Co2MnSn (Fm-3m) by r2SCAN+SOC -> calculated band gap 0.00 eV
B19 titanium nickelide (Pmma, #51) by optB86b-vdW -> calculated band gap 0.00 eV; vs experiment: TiNi (austenite, Pm-3m): band gap 0 eV (metallic, no gap)
LuAlNb2O8 (Cm), on the lattice of LuGaNb2O8 by rev-vdW-DF2 -> calculated band gap 3.22 eV
GeSb<sub>3</sub> (R-3m, #166) by HISS -> calculated band gap 0.00 eV
ordered Cs<sub>0.5</sub>Rb<sub>0.5</sub>KAuP (Pm, #6) by MS2 -> calculated band gap 1.04 eV
ordered Si<sub>0.5</sub>Ge<sub>0.5</sub> (R-3m, #166), +3% biaxial strain in the (11-20) plane, other dimensions held by GFN1-xTB (tight binding) -> calculated band gap 0.31 eV; vs experiment: Si0.5Ge0.5 (alloy, amorphous): optical gap 1.45 eV (film, hydrogenated a-Si,Ge:H, about 50 at.% Ge, glow discharge, Tauc plot)
rock-salt lead monoselenide by HSE06 -> calculated band gap 0.78 eV; vs experiment: band gap 0.27 eV (powder, diffuse reflectance)
CdHgZn2Te4 (Cm) by HSE06 -> calculated band gap 1.24 eV